monoclinic Ga₂HgCu₂S₅ (space group Cm); HSE06; theoretical band gap 1.2 eV
LuCuSSe (space group C2/m); TM; theoretical band gap 1.2 eV
thortveitite-type Mg₂As₂O₇ (space group C2/m), uniaxially strained by -1% along [010]; PBEsol0; theoretical band gap 6.1 eV
monoclinic NiLaBaPO₆ (space group Cm); GAM; theoretical band gap 0.3 eV
B1 GaN, (110) in-plane biaxial strain of +1.5%, no out-of-plane cell relaxation; HSE06; theoretical band gap 1.6 eV [experiment: unstrained GaN (wurtzite, P63mc): band gap = 3.4 eV (optical)]
FeZn2Ag (space group P4/mmm); PBEsol+SOC; theoretical band gap 0.0 eV
Pt2CuAl4 (space group I4/mmm); HSE06; theoretical band gap 0.0 eV
tetragonal Pt₂Fe (space group I4₁/amd), non-spin-polarized; HSE06; theoretical band gap 0.0 eV